When a germanium-for-gallium substitution (GeGa) (site 2 of 3) in orthorhombic AlB$_3$Ga$_4$N$_8$ (space group Pmm2, #25) (substitution level 1/8) is calculated with PBE, the unit-cell parameter a is 2.928 Å, the cell parameter along the b axis is 5.922 Å, the lattice constant c is 8.566 Å, the average distance from the dopant site to its 4 nearest neighbors is 1.869 Å and the relative change in volume per atom is 0.438 %.
We ran r2SCAN on Sc substituting for Zr in ZrTa2C3 (space group P-3m1) (1 in 4) and found that its unit-cell parameter a is 3.199 Å, its lattice constant c is 7.873 Å, its average distance from the dopant site to its 6 nearest neighbors is 2.320 Å and its relative change in volume per atom is -0.456 %.
When tetragonal cadmium indate (space group I4$_1$/amd, #141) is calculated with PBEsol, the unit-cell parameter a is 6.512 Å and the lattice constant c is 9.207 Å.
We ran PBEsol on a zirconium-for-hafnium substitution (ZrHf) (site 1 of 2) in rhombohedral C$_2$Hf$_2$N$_3$Ti$_3$ (space group R3m, #160) (substitution level 1/8) and found that its unit-cell parameter a is 3.102 Å, its lattice constant c is 37.74 Å, its average distance from the dopant site to its 6 nearest neighbors is 2.259 Å and its relative change in volume per atom is 0.188 %.
We ran PBE+D3(BJ) on a sulfur-for-iodine substitution (SI) (next to 2 Cd) in tetragonal CdHgI$_4$ (space group P$\bar{4}$m2, #115) (substitution level 1/16) and found that its unit-cell parameter a is 4.381 Å, its lattice constant c is 12.19 Å, its average distance from the dopant site to its 2 nearest neighbors is 2.466 Å and its relative change in volume per atom is -3.522 %.
When HfTiN2 (space group P-6m2) is calculated with PBE, the unit-cell parameter a is 3.058 Å, the lattice constant c is 5.280 Å, the density is 9.879 g/cm^3, the mean nearest-neighbour (NN) spacing is 2.191 Å and the separation of the closest pair of atoms is 2.177 Å.
We ran r2SCAN on monoclinic GePt$_4$Si$_3$ (space group P2$_1$/m, #11) and found that its unit-cell parameter a is 8.247 Å, its cell parameter along the b axis is 3.624 Å, its lattice constant c is 8.282 Å and its conventional-cell β is 93.39 deg.
We ran PBE on a nitrogen-for-oxygen substitution (NO) (next to 1 Ge and 2 Hf) in orthorhombic hafnium germanate (space group Cmmm, #65) (25% N substitution) and found that its unit-cell parameter a is 6.622 Å, its cell parameter along the b axis is 6.689 Å, its lattice constant c is 3.134 Å, its average distance from the dopant site to its 3 nearest neighbors is 2.074 Å and its relative change in volume per atom is 3.181 %.
We ran PBE+D3(BJ) on rhombohedral Hf$_3$S$_5$Te (space group R3, #146) and found that its unit-cell parameter a is 6.326 Å, its lattice constant c is 18.18 Å, its density is 6.512 g/cm^3, its mean nearest-neighbour (NN) spacing is 2.575 Å and its average spacing between neighboring layers is 6.058 Å.
As measured, SnV3 (Pm-3n) has a = 4.94 Å (powder). We ran PBE on A15 SnV$_3$ (space group Pm$\bar{3}$n, #223) and found that its unit-cell parameter a is 4.960 Å, its density is 7.390 g/cm^3, its mean nearest-neighbour (NN) spacing is 2.553 Å and its average distance d$_{avg}$ from V to the 14 nearest atoms is 2.882 Å.
When Pb substituting for In in InGaPAs (space group P3m1) (1 in 9) is calculated with PBEsol, the unit-cell parameter a is 4.092 Å, the lattice constant c is 6.725 Å, the average distance from the dopant site to its 4 nearest neighbors is 2.677 Å and the relative change in volume per atom is 1.518 %.
When O substituting for N (next to 6 Mo) in TaMoCN (space group P3m1) (12.5% O) is calculated with PBE, the unit-cell parameter a is 2.951 Å, the lattice constant c is 11.52 Å, the average distance from the dopant site to its 6 nearest neighbors is 2.292 Å and the relative change in volume per atom is 0.505 %.
When Ge substituting for Si in SrSi2 (space group P4332) (1 in 16) is calculated with r2SCAN, the unit-cell parameter a is 6.557 Å, the average distance from the dopant site to its 3 nearest neighbors is 2.461 Å and the relative change in volume per atom is 0.582 %.
We ran PBEsol on a zirconium-for-hafnium substitution (ZrHf) in orthorhombic CHfNTi$_3$ (space group Amm2, #38) (substitution level 1/4) and found that its unit-cell parameter a is 3.120 Å, its cell parameter along the b axis is 6.982 Å, its lattice constant c is 7.302 Å, its average distance from the dopant site to its 3 nearest neighbors is 2.246 Å and its relative change in volume per atom is 0.354 %.
When orthorhombic Co$_2$GeNi$_2$Si$_3$ (space group Amm2, #38) is calculated with PBEsol, the unit-cell parameter a is 3.297 Å, the cell parameter along the b axis is 5.878 Å, the lattice constant c is 9.469 Å, the density is 7.097 g/cm^3, the mean nearest-neighbour (NN) spacing is 2.338 Å and the average distance d$_{avg}$ from Ni to the 6 nearest atoms is 2.370 Å.
When orthorhombic Co$_2$FeP$_2$W (space group Pmn2$_1$, #31) is calculated with PBEsol, the unit-cell parameter a is 3.607 Å, the cell parameter along the b axis is 5.683 Å, the lattice constant c is 6.577 Å, the density is 10.34 g/cm^3, the mean nearest-neighbour (NN) spacing is 2.217 Å and the separation of the closest pair of atoms is 2.152 Å.
We ran PBE+D3(BJ) on monoclinic MoReS$_4$ (space group Cm, #8) and found that its unit-cell parameter a is 12.14 Å, its cell parameter along the b axis is 3.115 Å, its lattice constant c is 5.460 Å, its density is 6.680 g/cm^3, its mean nearest-neighbour (NN) spacing is 2.385 Å and its conventional-cell β is 98.75 deg.
We ran PBE+D3(BJ) on a phosphorus-for-selenium substitution (PSe) (site 3 of 3) in trigonal Ga$_2$In$_2$Se$_3$Te (space group P3m1, #156) (8.33% P substitution) and found that its unit-cell parameter a is 3.974 Å, its lattice constant c is 16.18 Å, its average distance from the dopant site to its 3 nearest neighbors is 2.513 Å and its relative change in volume per atom is -1.643 %.
We ran PBE on cubic Al$_3$GaP$_4$ (space group P$\bar{4}$3m, #215) and found that its unit-cell parameter a is 5.505 Å.
When an indium-for-silicon substitution (InSi) in tetragonal CdMn$_2$Si (space group P4/mmm, #123) (12.5% In substitution) is calculated with PBEsol, the unit-cell parameter a is 2.770 Å, the lattice constant c is 7.183 Å, the average distance from the dopant site to its 12 nearest neighbors is 2.677 Å and the relative change in volume per atom is 2.985 %.
When In3NAs2 (space group I-4m2) is calculated with r2SCAN, the unit-cell parameter a is 4.075 Å, the lattice constant c is 16.98 Å, the density is 5.986 g/cm^3, the mean nearest-neighbour (NN) spacing is 2.439 Å and the separation of the closest pair of atoms is 2.284 Å.
In experiments on Cs2GeCl6 (Fm-3m), a = 10.21 Å (I1_1) and the density is 3.45 g/cm³ ((NH4)2PtCl6 type, single crystal). When Cs2GeCl6 (space group Fm-3m) is calculated with LDA, the unit-cell parameter a is 9.840 Å, the density is 3.842 g/cm^3, the mean nearest-neighbour (NN) spacing is 2.561 Å and the separation of the closest pair of atoms is 2.298 Å.
We ran PBEsol on an antimony-for-tin substitution (SbSn) in orthorhombic O$_4$SiSn (space group Cmmm, #65) (substitution level 1/4) and found that its unit-cell parameter a is 6.327 Å, its cell parameter along the b axis is 6.469 Å, its lattice constant c is 2.969 Å, its average distance from the dopant site to its 6 nearest neighbors is 2.078 Å and its relative change in volume per atom is 1.767 %.
We ran r2SCAN on an aluminum-for-silicon substitution (AlSi) (next to 3 Hf, 2 Si and 4 Ti) in orthorhombic HfSi$_2$Ti (space group Pmn2$_1$, #31) (substitution level 1/16) and found that its unit-cell parameter a is 3.712 Å, its cell parameter along the b axis is 6.690 Å, its lattice constant c is 5.142 Å, its average distance from the dopant site to its 9 nearest neighbors is 2.674 Å and its relative change in volume per atom is 0.763 %.
When a chlorine-for-sulfur substitution (ClS) (next to 3 Mo) in trigonal MoS$_2$Te$_2$W (space group P3m1, #156) (substitution level 1/8) is calculated with PBE+D3(BJ), the unit-cell parameter a is 3.311 Å, the lattice constant c is 12.84 Å, the average distance from the dopant site to its 3 nearest neighbors is 2.496 Å and the relative change in volume per atom is 0.422 %.
Experimentally, AgFSSr (P4/nmm) has a = 4.059 Å. When tetragonal AgFSSr (space group P4/nmm, #129) is calculated with r2SCAN, the unit-cell parameter a is 4.070 Å, the lattice constant c is 9.110 Å, the density is 5.425 g/cm^3, the mean nearest-neighbour (NN) spacing is 2.585 Å and the separation of the closest pair of atoms is 2.480 Å.
When a fluorine-for-oxygen substitution (FO) in cubic hafnium oxysulfide (space group P2$_1$3, #198) (substitution level 1/8) is calculated with PBEsol, the unit-cell parameter a is 5.662 Å, the average distance from the dopant site to its 3 nearest neighbors is 2.202 Å and the relative change in volume per atom is 0.741 %.
Experiment gives ZnS (P63mc) a = 3.82, c = 18.72 Å (6H). When 6H-ZnS (space group P63mc) is calculated with PBE, the unit-cell parameter a is 3.849 Å and the lattice constant c is 18.88 Å.
We ran PBE on a gold-for-magnesium substitution (AuMg) (site 1 of 2) in trigonal MgO$_3$Zn$_2$ (space group P3m1, #156) (substitution level 1/6) and found that its unit-cell parameter a is 3.293 Å, its lattice constant c is 15.97 Å, its average distance from the dopant site to its 4 nearest neighbors is 2.262 Å and its relative change in volume per atom is 1.782 %.
Experiment gives SiO2 (C2221) a = 5.034, b = 8.755, c = 8.212 Å (diffraction, on the paper's own axes) and a density of 2.26 g/cm³ (α-tridymite, natural mineral). When orthorhombic tridymite (silica) (space group C222$_1$, #20) is calculated with PBE, the unit-cell parameter a is 5.035 Å, the cell parameter along the b axis is 8.897 Å, the lattice constant c is 8.389 Å, the density is 2.124 g/cm^3, the mean nearest-neighbour (NN) spacing is 1.621 Å and the separation of the closest pair of atoms is 1.616 Å.
We ran PBE+D3(BJ) on Mo substituting for Nb (next to 6 S) in NbSSe (space group P-6m2) (1 in 8) and found that its unit-cell parameter a is 3.341 Å, its lattice constant c is 12.20 Å, its average distance from the dopant site to its 6 nearest neighbors is 2.436 Å and its relative change in volume per atom is -1.097 %.
When zincblende gallium bismuthide is calculated with PBEsol, the unit-cell parameter a is 6.332 Å.